{"formula": "CsCuSe", "sg": "Cmcm, No. 63", "case": "neutral V_Se defect, 36 atoms per supercell", "xc": "DFT (r2SCAN)", "calculated widest gap near the Fermi level [eV]": 1.613, "calculated gap between filled and empty levels [eV]": 1.613}
{"formula": "WPt3Ni(110)", "sg": "C2/c, No. 15", "case": "film thickness 8.4 Å", "xc": "hybrid DFT (HSE06)", "remark": "doubtful: it includes the strain energy of another functional's geometry", "surface energy [J/m²]": 2.33}
{"formula": "ZrTiSn", "sg": "I4/mmm", "xc": "DFT (r2SCAN)", "volume [Å³ per atom]": 21.1}
{"formula": "BaScCuSe3(010)", "sg": "P21/m, No. 11", "case": "film thickness 8.0 Å", "xc": "HSEsol", "calculated smallest direct gap [eV]": 2.595}
{"formula": "La2Pd2SiGe3", "sg": "Amm2, No. 38", "xc": "PET-OMat-S (machine-learned potential)", "bulk modulus [GPa]": 89}
{"formula": "Sc3Ag4Ge2", "sg": "P31m", "case": "neutral Ag interstitial, 27-atom cell", "xc": "DFT-PBEsol", "density of states within about 0.4 eV of the Fermi level [states/eV per atom]": 0.422}
{"formula": "MgLaPd2Ga", "sg": "I-4m2", "case": "neutral Ga-on-La antisite, 25-atom cell, from the pure elements", "xc": "SevenNet-l3i5 (machine-learned potential)", "formation energy [eV]": 1.66}
{"formula": "Sr3SiS", "sg": "Imma, No. 74", "xc": "DFT-PBEsol", "volume [Å³ per atom]": 33.1}
{"formula": "SnPt3S3Se5", "sg": "Pm", "case": "neutral Pt vacancy (next to 1 S and 5 Se), 24-atom cell", "xc": "rVV10", "density of states within about 0.4 eV of the Fermi level [states/eV per atom]": 0.352}
{"formula": "Ba2Ca3Ag2", "sg": "C2/m", "case": "(110) surface, 4.2 Å film", "xc": "hybrid DFT (HSE06)", "density of states within about 0.2 eV of the Fermi level [states/eV per atom]": 0.732}
{"formula": "β-GaSe", "sg": "P63/mmc, No. 194", "case": "Ge_Se defect, site fraction 1/16", "experiment": "undoped GaSe (P63/mmc): band gap = 2.0 eV", "xc": "hybrid DFT (HSE06)", "remark": "doubtful", "calculated widest gap near the Fermi level [eV]": 0.784}
{"formula": "Ga3Al4BN8", "sg": "Cm, No. 8", "case": "neutral V_Al defect (site 3 of 3), 32-site supercell, all Δμ = 0 relative to the elemental phases", "xc": "DFT (r2SCAN)", "remark": "doubtful: the cell, or its vacuum, may be too small for this result", "formation energy [eV]": 7.96}
{"formula": "Sr2OPo", "sg": "P4/nmm", "case": "neutral O vacancy, 32-atom cell", "xc": "DFT (r2SCAN)", "mean outward shift of the defect site's first shell of neighbours [Å]": 0.121, "largest shift of a host atom [Å]": 0.162}
{"formula": "Hf4NiSi(101)", "sg": "P4/mcc, No. 124", "case": "film thickness 8.0 Å", "xc": "DFT-PBEsol", "density of states within about 0.2 eV of the Fermi level [states/eV per atom]": 0.965}
{"formula": "HfPtSi", "sg": "Pnma, No. 62", "case": "Fe_Pt defect, site fraction 1/8", "xc": "DFT (r2SCAN)", "net spin moment of the cell [μB]": 1.977, "largest spin moment on one atom [μB]": 2.151}
{"formula": "TaNb2Al9(100)", "sg": "C2/m, No. 12", "case": "film thickness 8.5 Å", "xc": "DFT-PBEsol", "surface energy [J/m²]": 2.44}
{"formula": "Y5ZrN6", "sg": "C2/m", "case": "B substituting for N (site 1 of 2), 1 in 18", "xc": "DFT-PBEsol", "density of states within about 0.4 eV of the Fermi level [states/eV per atom]": 0.156}
{"formula": "Ga2PSb", "sg": "Pmc21", "xc": "MACE-MPA-0 (machine-learned potential)", "bulk modulus [GPa]": 65}
{"formula": "orthorhombic SrCuO2", "case": "In_Sr defect, site fraction 1/8", "xc": "r2SCAN+D3(BJ)-ATM", "substitution energy [eV]": 4.14}
{"formula": "TiNb6Ga", "sg": "Amm2, No. 38", "case": "W_Ti defect, site fraction 1/4", "xc": "r2SCAN+SOC", "remark": "doubtful: it includes the strain energy of another functional's geometry", "substitution energy [eV]": 0.48}
{"formula": "Pb2ZrTiO6", "sg": "R3m, No. 160", "case": "Sb_Pb defect (site 2 of 2), site fraction 1/8", "xc": "DFT (r2SCAN)", "lattice constant a [Å]": 5.739, "lattice constant c [Å]": 14.32, "mean distance from the doped site to its 3 nearest neighbours [Å]": 2.046, "change in volume per atom [%]": 0.713}
{"formula": "La2Pt4AlSi3", "sg": "C222, No. 21", "xc": "BLYP", "density of states within about 0.4 eV of the Fermi level [states/eV per atom]": 0.551}
{"formula": "Ti4Fe2As3", "sg": "Amm2, No. 38", "xc": "hybrid DFT (HSE06)", "density of states within about 0.2 eV of the Fermi level [states/eV per atom]": 0.292, "spin polarisation near the Fermi level [%]": -13.55, "largest spin moment on one atom [μB]": 2.787}
{"formula": "Ge6TeS5", "sg": "Cm, No. 8", "xc": "PBE0", "remark": "doubtful", "calculated band gap [eV]": 1.00}